HSE06 run on rhombohedral YGeTe3 (R-3, no. 148) finished: theoretical smallest direct gap = 1.62 eV
HSE06 run on SiAs2 (Pnma) finished: theoretical band gap Eg = 1.78 eV
r²SCAN+rVV10 run on hexagonal Ni2BiTe (P-6m2, no. 187) finished: formation energy = -0.11 eV per atom
r²SCAN run on orthorhombic Ca2GaPN4 (Pmn2_1, no. 31) finished: formation energy = -0.95 eV per atom
HSE06+D3 run on wurtzite AlN (P6_3mc, no. 186) finished: cell volume per atom = 10.1 A^3/atom; vs experimental value: volume 10.43 Å³/atom (diffraction)
HSE06 run on tetragonal Cd2GeS4 (I-4, no. 82) finished: theoretical smallest direct gap = 2.83 eV
r²SCAN run on LuMgAg (P-62m) finished: bulk elastic modulus = 67 GPa
derived from AMSET without the carriers' screening of phonons (r²SCAN's bands fitted to HSE06's, with spin-orbit coupling), and from the phonons' Boltzmann equation (r²SCAN) run on tetragonal Ag2MgSiTe4 (I-42m, no. 121) finished: n-type zT_max at 600 K with κ_lat extrapolated from 300 K = 0.536
DD-r²SCANH with spin-orbit coupling run on chalcopyrite CuAlSe2 (I-42d, no. 122) finished: DD-r²SCANH Eg(min. direct) − Eg(fundamental) = 0.00 eV
r²SCAN, Reuss's bound at 300 K run on monoclinic HfGeH (C2/m, no. 12) finished: BR (300 K, r2SCAN) = 109.9 GPa
AMSET without the carriers' screening of phonons (r²SCAN's bands fitted to HSE06's, with spin-orbit coupling) run on rhombohedral Sb2Te3 finished: Seebeck coefficient calculated with AMSET at 600 K and a hole concentration of 10¹⁹ cm⁻³ = 247 μV/K, Fröhlich scattering rate for holes in the pristine material at 600 K = 55.9 per ps, ratio of POP to total scattering rate for holes in the pristine crystal at T = 600 K = 85 %
perturbation theory (r²SCAN) run on rhombohedral Y3InSe6 (R3, no. 146) finished: AMSET input high-frequency relative permittivity = 7.2
r²SCAN run on orthorhombic Fe5Pt (Cmmm, no. 65) finished: formation energy = -0.16 eV per atom
r²SCAN+U run on orthorhombic YVO3 (Pnma, no. 62) finished: frequency of the lowest-lying optical mode = 117 cm-1
phonons alone in PBEsol, at 300 K run on orthorhombic Sc5PS4 (Immm, no. 71) finished: electron λ_mfp(300 K) = 4.9 nm
phonons at Γ and the response to a field (r²SCAN) run on defect chalcopyrite ZnIn2Te4 finished: static permittivity entered in the AMSET transport calculation = 11.6, effective polar phonon frequency in energy units = 20 meV
r²SCAN run on tetragonal BaCaTe4 (P4/nbm, no. 125) finished: shear modulus μ = 20 GPa, tensile modulus = 51 GPa
r²SCAN run on chalcopyrite-type BeSiP2 finished: shear modulus μ = 76 GPa, tensile modulus = 183 GPa
r²SCAN with independent particles and HSE06's gap, where absorption reaches 1 per μm run on orthorhombic CuInTeS (I2_12_12_1, no. 24) finished: absorption onset (α = 1 μm⁻¹) = 1.05 eV
r²SCAN+rVV10 run on SiSe (Pnma) finished: cell volume per atom = 21.9 A^3/atom
Meep, on r²SCAN run on orthorhombic BaAgIn4 (Cmcm, no. 63) finished: contrast for dense lines and spaces on the mask = 94.1 %, best focus (BF) difference between two pitches on the photomask = 18.1 nm
r²SCAN+rVV10 run on Ge2Te3 (C2/m), temperature: 300 finished: c-axis lattice thermal conductivity at 300 K from the Boltzmann transport equation with r2SCAN = 0.36 W m-1 K-1
r²SCAN+U run on monoclinic Ca2FePtO6 (P2_1/c, no. 14) finished: maximum atomic magnetic moment μ_max = 3.89 Bohr magnetons, Js = 0.00 T, absolute spin polarisation at the Fermi level = 0.00 %, energy change from FM to the most stable non-FM ordering = -15 meV per magnetic atom
HSE06, with r²SCAN's spin-orbit correction run on hexagonal YGaO3 (P6_3cm, no. 185), wavelength: 213, thickness: 1000, diameter: 30, bias: 2, gap: HSE06, bands: semilocal, electron mobility: 100, hole mobility: 10, permittivity: 13.8 (remark: with an input set by hand) finished: theoretical absorber energy bandgap (Eg) in the photodiode = 4.76 eV
r²SCAN+rVV10 run on monoclinic KAsTe2 (C2, no. 5) finished: formation energy = -0.46 eV per atom
r²SCAN run on SmFe4Al8 (I4/mmm) (remark: 4f moments left out; the magnetic order is undecided) finished: magnetization M = 0.56 Bohr magnetons per atom
r²SCAN+rVV10 run on (511) orthorhombic CaBi2Ta2O9 surface finished: surface energy = 1.29 J/m^2
r²SCAN run on cubic MgNbFe4 (F-43m, no. 216) finished: bulk elastic modulus = 144 GPa
r²SCAN run on ThMg3 (P63/mmc) finished: crystal density = 4.90 g/cc, energy relative to the most stable decomposition products = 41 meV per atom, cohesive energy = 2.73 eV per atom, N(EF) = 0.59 per eV per atom
HSE06 run on kotoite (Mg3(BO3)2) finished: cell volume per atom = 9.3 A^3/atom; vs experimental value: volume 9.29 Å³/atom (diffraction)
r²SCAN+rVV10 run on monoclinic Pd5Te (C2/m, no. 12) finished: intraband plasma frequency for a-axis polarisation = 3.53 eV, ħω_p,b = 3.91 eV, plasma frequency along the c axis = 2.95 eV, highest Drude plasma frequency along any direction = 3.91 eV
HSE06 run on Tm3B5O12 (Pmna) (remark: 4f levels left out) finished: theoretical smallest direct gap = 7.24 eV, theoretical Eg^SOC = 7.15 eV